Calculated properties

Formula, Space group, Case, Method, Result, measured
Hf2Pd2LiAg, Amm2, -, DFT (LDA), density of states within about 0.2 eV of the Fermi level 0.389 states/eV per atom, -
Au3In, No. 25, in the Au3Ag lattice, DFT (LDA), density of states within about 0.2 eV of the Fermi level 0.340 states/eV per atom; mean Fermi velocity 9.286 10⁵ m/s, -
GeNb3C3Sn, No. 25, biaxially strained by +1.5% in the (001) plane, r²SCAN+SOC, density of states within about 0.2 eV of the Fermi level 0.466 states/eV per atom, -
L12 Ni3Al, -, biaxially strained by +2.4% in the (110) plane, r²SCAN+SOC, "density of states within about 0.2 eV of the Fermi level 0.610 states/eV per atom; largest spin moment on one atom 0.337 μB; largest orbital moment on one atom, in size 0.021 μB", "unstrained Ni3Al (cubic Cu3Au type (L1_2), Pm-3m): ordered moment = 0.075 μB (for Ni, magnetisation)"
TiCu2Ir, No. 25, -, MS2, density of states within about 0.2 eV of the Fermi level 0.522 states/eV per atom; mean Fermi velocity 3.606 10⁵ m/s, -
Hf2NbSb, No. 123, -, DFT (r2SCAN), "density of states within about 0.2 eV of the Fermi level 0.569 states/eV per atom; mean Fermi velocity 4.639 10⁵ m/s; Drude plasma energy (mean over directions) 4.206 eV; Drude plasma energy (in the basal plane) 3.816 eV; Drude plasma energy (along c) 4.893 eV; resistivity times mean free path, ρλ (mean over directions) 14.40 10⁻¹⁶ Ω m²", -
Nb2Ni, No. 140, -, LDA (VWN), density of states within about 0.2 eV of the Fermi level 1.212 states/eV per atom, -
NbMnRuIr, No. 216, "+1% equibiaxial strain in (111), other strain components zero", HSE12s, "density of states within about 0.2 eV of the Fermi level 0.108 states/eV per atom; spin polarisation near the Fermi level 4.27 %; largest spin moment on one atom 4.432 μB; energy relative to the unstrained cell 5.207 meV/atom; mean in-plane stress, positive in tension 5.470 GPa", -